Compound & Space group & Case & observed & Functional & Remark & Result \\
\hline
PbSnTe2 & R-3m, No. 166 & - & - & PET-OMat-S (machine-learned potential) & - & C44 34.21 GPa \\
rock-salt vanadium carbide & Fm-3m, No. 225 & - & shear modulus = 159 GPa, Young's modulus = 422 GPa, Poisson's ratio = 0.22 (298 K) & GGA-PBEsol & doubtful & G_VRH 224.9 GPa; aggregate Young's modulus Y (VRH) 549.5 GPa; C11 701.8 GPa; ν_VRH 0.222; polycrystalline longitudinal sound velocity 10.25 km/s; shear sound speed (polycrystalline) 6.132 km/s \\
RbNaLi2O2 & Pmn21, No. 31 & +1.2% axial strain in the [001] direction & - & r2SCAN meta-GGA & - & electron effective mass 0.49 m_e \\
InAl2NP2 & P3m1, No. 156 & - & - & PET-MAD-S 1.6+D3(BJ) (machine-learned potential) & - & G_VRH 39.04 GPa; aggregate Young's modulus Y (VRH) 102.9 GPa; C11 130.9 GPa; C12 68.17 GPa; C13 62.56 GPa; C33 219.2 GPa \\
Ga2Se2Te & R3m & - & - & PBE+D3(BJ) & - & unit-cell parameter a 3.757 Å; c 28.14 Å; density 6.153 g/cm^3; mean nearest-neighbour (NN) spacing 2.629 Å \\
NiO & R-3m & +2.4% uniaxial strain along [0001], other dimensions held & unstrained NiO (R-3m): band gap = 4.0 eV (powder, O K-edge x-ray emission and absorption) & GGA-PBEsol & - & calculated band gap 0.7 eV \\
W3AlC2 & P63/mmc, No. 194 & -0.8% axial strain in the [0001] direction & - & GGA-PBEsol & - & unit-cell parameter a 3.043 Å; c 18.39 Å; density 13.57 g/cm^3; mean nearest-neighbour (NN) spacing 2.226 Å; shortest Al nearest-neighbour distance 2.791 Å; maximum first-shell bond length around aluminum 3.043 Å \\
WMoSe2Te2 & P3m1, No. 156 & +4.5% shear deformation between [11-20] and [0001] & - & GLLB-SC & doubtful: the differences between the cells may be largely numerical noise or rounding & electron effective mass 0.48 m_e \\
Ge2N2O & Cmc21, No. 36 & - & - & HSE06@PBE & - & calculated band gap 3.8 eV \\
Y4P3F3 & P2/m, No. 10 & - & - & GGA-PBE & - & bulk modulus B 71 GPa \\
Sc2InGaO6 & P-3m1, No. 164 & - & - & DFT-LDA & - & hole effective mass (harmonic mean over directions) 0.726 m_e \\
CsNi2F7 & Cmmm, No. 65 & - & - & r2SCAN meta-GGA & - & calculated E_g sampled on the k-grid (possibly larger than the full-zone gap, set to 0 when less than 0.1 eV) 0.74 eV \\